Simulation summary

| Compound | Symmetry | Case | Theory | Result | lab value |
|---|---|---|---|---|---|
| α-germanium(II) telluride | R3m | +3% biaxial strain parallel to (11-20) | DFT (PBEsol) | cell parameter a 4.241 angstrom; lattice parameter c 10.79 angstrom; crystallographic density D_x 6.069 g/cm³; mean nearest-neighbour (NN) spacing 2.827 angstrom; minimum first-shell coordination distance d_min of Ge 2.827 angstrom; maximum first-shell bond length around germanium 3.277 angstrom | unstrained GeTe (R3m): a = 4.173, c = 10.691 Å (300 K, diffraction), density = 6.2 g/cm³ (approximate) |
| osbornite (titanium(III) nitride) | - | P = 3 GPa | DFT (PBEsol) | cell parameter a 4.190 angstrom; crystallographic density D_x 5.585 g/cm³; mean nearest-neighbour (NN) spacing 2.095 angstrom; minimum first-shell coordination distance d_min of N 2.095 angstrom; maximum first-shell bond length around nitrogen 2.095 angstrom; volume strain ε_V -0.967 % | TiN (Fm-3m) at ambient pressure: a = 4.242 Å (X-ray diffraction), density = 5.43 g/cm³ (theoretical density) |
| lithium hydride (LiH) | Fm-3m | P = 20 GPa | DFT (PBEsol) | cell parameter a 3.581 angstrom; crystallographic density D_x 1.150 g/cm³; mean nearest-neighbour (NN) spacing 1.790 angstrom; minimum first-shell coordination distance d_min of H 1.790 angstrom; maximum first-shell bond length around hydrogen 1.790 angstrom; volume strain ε_V -26.79 % | LiH (NaCl type, Fm-3m) at ambient pressure: a = 4.08 Å (298 K); LiH (cubic, Fm-3m) at ambient pressure: density = 0.78 g/cm³ (298 K) |
| hcp scandium | - | P = 1.5 GPa | DFT (PBEsol) | cell parameter a 3.252 angstrom; lattice parameter c 5.039 angstrom; crystallographic density D_x 3.236 g/cm³; mean nearest-neighbour (NN) spacing 3.142 angstrom; minimum first-shell coordination distance d_min of Sc 3.142 angstrom; maximum first-shell bond length around scandium 3.252 angstrom | Sc (hexagonal, P63/mmc) at ambient pressure: a = 3.31 Å; Sc (α, P63/mmc) at ambient pressure: density = 2.99 g/cm³ (293 K) |
| rock-salt zinc monoxide | Fm-3m | - | DFT (PBEsol) | cell parameter a 4.274 angstrom; crystallographic density D_x 6.923 g/cm³; mean nearest-neighbour (NN) spacing 2.137 angstrom; min. NN distance for Zn 2.137 angstrom | a = 4.27 Å (rock salt, 298 K, high-pressure phase, extrapolated to zero pressure, high-pressure X-ray diffraction), density = 6.91 g/cm³ (rock salt) |
| Mg3HgSe4 | P-43m | - | DFT (PBEsol) | cell parameter a 5.985 angstrom; crystallographic density D_x 4.564 g/cm³; mean nearest-neighbour (NN) spacing 2.581 angstrom | - |
| WTaTi2N2 | P4mm | - | r2SCAN meta-GGA | cell parameter a 3.056 angstrom; lattice parameter c 7.883 angstrom; crystallographic density D_x 11.02 g/cm³; mean nearest-neighbour (NN) spacing 2.167 angstrom | - |
| B2 AlIr | Pm-3m | P = 2.5 GPa | DFT (PBEsol) | cell parameter a 2.981 angstrom; crystallographic density D_x 13.74 g/cm³; mean nearest-neighbour (NN) spacing 2.581 angstrom; minimum first-shell coordination distance d_min of Ir 2.581 angstrom; maximum first-shell bond length around iridium 2.581 angstrom; volume strain ε_V -0.975 % | AlIr (B2, Pm-3m) at ambient pressure: a = 2.985 Å; AlIr (Pm-3m) at ambient pressure: density = 13.709 g/cm³ (X-ray) |